DFT results

At the HSE level, the (0 0 1) surface of monoclinic PbTe4Y2 (C2/m, #12) (6.8 Å film) shows an electron affinity of 5.17 eV.
According to r²SCAN, a neutral Ba vacancy (site 1 of 2) in Ba2RuAlO6 (R-3m) (40-atom cell) (remark: not the ground state) has a mean outward shift of the defect site's first shell of neighbours of 0.034 Å and a largest shift of a host atom of 0.301 Å.
According to r²SCAN, an aluminum-for-arsenic substitution in a sheet of AsCo2Te2 (1 in 7) has a density of states within about 0.4 eV of the Fermi level of 0.507 states/eV per atom.
At the GGA-PBEsol level, monoclinic Bi2O6Ra (C2/m, #12) shows a mean electron effective mass of 0.38 electron masses.
According to r²SCAN, the (10-10) surface of trigonal Cu4Pd7Ti (P-3m1, #164) (7.4 Å film) has a mean distance to the nearest neighbour of 2.539 Å, a distance between the film's outermost nuclei of 5.771 Å and a shortest distance between two atoms of 2.465 Å.
According to HSE, rhombohedral ordered In0.4Al0.6P (R3m, #160) has a calculated smallest direct gap of 2.469 eV.
According to r²SCAN, the (110) surface of Fe3Co3Pt2Ni2 (P4mm) (7.9 Å film) has a work function of 4.99 eV.
At the GGA-PBEsol level, a cadmium-for-silver substitution in cubic Ag3Pt (Pm-3m, #221) (1 in 24) (remark: doubtful: the k-mesh, or the interpolation on it, may be too coarse) shows a density of states within about 0.4 eV of the Fermi level of 0.311 states/eV per atom.
According to BEEF-vdW, rhombohedral PS3Zn (R-3, #148) has a calculated band gap of 2.02 eV. When PS3Zn (C2/m) is measured, the band gap is 3.5 eV.
According to EV93, the (0 1 0) surface of orthorhombic MoV3 (Cmcm, #63) (16.8 Å film) has a density of states within about 0.2 eV of the Fermi level of 1.369 states/eV per atom.
At the vdW-DF-cx level, the (010) surface of SrZrSe3 (Pnma) (7.9 Å film) shows an ionization potential of 5.25 eV.
According to LDA, monoclinic ordered As2S1.5Te1.5 (Cm, #8) has a hole mass (harmonic mean over directions) of 0.311 m_e.
According to GGA-PBEsol, a sulfur-for-chlorine substitution in rhombohedral Cl6K3Y (R-3, #148) (1 in 24) has a net spin moment of the cell of 1 μB and a largest spin moment on one atom of 0.690 μB.
According to GGA-PBEsol, monoclinic Cd2Pb2S3Te (Cm, #8) has a transverse speed of sound in a polycrystal of 1.601 km/s and an elastic Debye temperature of 183.9 K.
At the PET-OMat-S (machine-learned potential) level, the (110) surface of Mg2AuSn (P4/mmm) (11.5 Å film) shows a surface energy of 0.60 J/m².
At the r2SCAN+rVV10 level, a neutral scandium vacancy defect in hexagonal Al3CoSc2 (P63/mmc, #194) (36-atom cell) shows a density of states within about 0.4 eV of the Fermi level of 0.619 states/eV per atom.
At the r²SCAN level, trigonal Ga2MgNi2Y (P-3m1, #164) shows a volume of 16.5 Å³ per atom.
At the HSE level, rhombohedral Ag3SbSe3 (R-3, #148) shows a lattice constant a of 7.515 Å and a lattice constant c of 21.10 Å.
According to HSE, monoclinic Al2As5GaIn2 (C2/m, #12) has a calculated band gap of 0.00 eV.
According to HSE, the (001) surface of scheelite-type ScVO4 (I41/a) (10.5 Å film) has a mean distance to the nearest neighbour of 1.773 Å, a distance between the film's outermost nuclei of 9.786 Å and a shortest distance between two atoms of 1.675 Å.
According to HSE, the (110) surface of ZrRuIn (Cmcm) (8.1 Å film) has a work function of 3.27 eV.
According to rev-vdW-DF2, a (100) film of LaPdSb2 (about 9 Å thick, with Sn for the outermost Sb) has a work function of 3.73 eV.
According to r²SCAN, P substituting for Se (site 2 of 6) in HfZrTaSe6 (P3m1) (1 in 24) has a density of states within about 0.4 eV of the Fermi level of 0.293 states/eV per atom.
At the LDA level, the (0 1 0) surface of monoclinic Bi5TeY6 (C2/m, #12) (19.8 Å film) shows a calculated band gap of 0.00 eV.